* YIn4N5 (space group C2/m), on the lattice of YSc4N5: r2SCAN mean nearest-neighbour (NN) spacing 2.254 Å, mean bond length between the In site and its 6 nearest neighbours 2.284 Å
* LiICl2 (space group R-3m, #166): SevenNet-0 (machine-learned potential) (remark: doubtful: it relaxed to a cell whose proportions differ from the given one's by over 8%) average volume per atom 37.2 Å³ per atom
* B3P2As (space group I-4m2, #119), -0.5% uniaxial strain parallel to [100]: LDA direction-averaged hole mass m_h (harmonic mean) 0.265 m_e, strain-induced change in total energy 0.364 meV/atom, tension-positive uniaxial stress -1.866 GPa
* TiNbSi4 (space group F222, #22), -1.5% uniaxial strain parallel to [001]: PBEsol DOS near E_F (about ±0.2 eV) 0.244 states/eV per atom, tension-positive uniaxial stress -6.742 GPa
* alpha-tungsten: PBEsol DOS near E_F (about ±0.2 eV) 0.450 states/eV per atom, average band velocity magnitude at E_F 8.245 10⁵ m/s, modulus of rigidity (Hill average) 157.0 GPa, Hill Young's modulus E_H 405.8 GPa, second-order elastic constant C11 547.8 GPa, second-order elastic constant C12 215.1 GPa; vs experimental value: shear modulus = 150 GPa (soft), Young's modulus = 411 GPa (bcc), C11 = 517 GPa (single crystal, 298 K), C12 = 198 GPa (bcc)
* Ta6GaPb (space group Pm-3, #200): PET-OMat-S (machine-learned potential) modulus of rigidity (Hill average) 36.71 GPa, Hill Young's modulus E_H 102.8 GPa, second-order elastic constant C11 241.7 GPa, second-order elastic constant C12 138.2 GPa, second-order elastic constant C44 29.09 GPa, Poisson's ratio (Hill) 0.401
* Ba2ScTaO6 (space group P4/mmm, #123), ordered P4/mmm structure with 67% unlike-atom pairs: PBE computed electronic band gap 2.96 eV; vs experimental value: Ba2ScTaO6 (Fm-3m): band gap = 4.66 eV (powder, diffuse reflectance)
* arsenopyrite iron sulfarsenide: LDA (remark: doubtful) electron band mass 2.95 m_e
* GeSiO4 (space group Cmmm, #65): GW (G0W0 from LDA) computed electronic band gap 5.48 eV
* HfTiVN3 (space group P3m1, #156), biaxial ε_∥ = -1.6%, (10-10) plane: AM05 average volume per atom 9.6 Å³ per atom
* PdNiSi2 (space group P21, #4): PET-OMAD-S (machine-learned potential) average volume per atom 12.6 Å³ per atom
* sodium bromide (space group Fm-3m, #225), lattice parameters set to AgBr values: optB88-vdW second-order elastic constant C44 10.36 GPa, Poisson's ratio (Hill) 0.285, aggregate compressional wave velocity V_P 3.888 km/s, polycrystalline transverse sound velocity 2.133 km/s, θ_D from elastic constants 242.9 K; vs experimental value: unstrained NaBr (Fm-3m): C44 = 10.17 GPa (single crystal, 240 K), Poisson's ratio = 0.264 (isotropic average of measured elastic constants), longitudinal speed of sound = 3.284 km/s (298 K), transverse speed of sound = 1.885 km/s (298 K), Debye temperature = 224.6 K (from elastic constants, ultrasonic elastic constants at low temperature)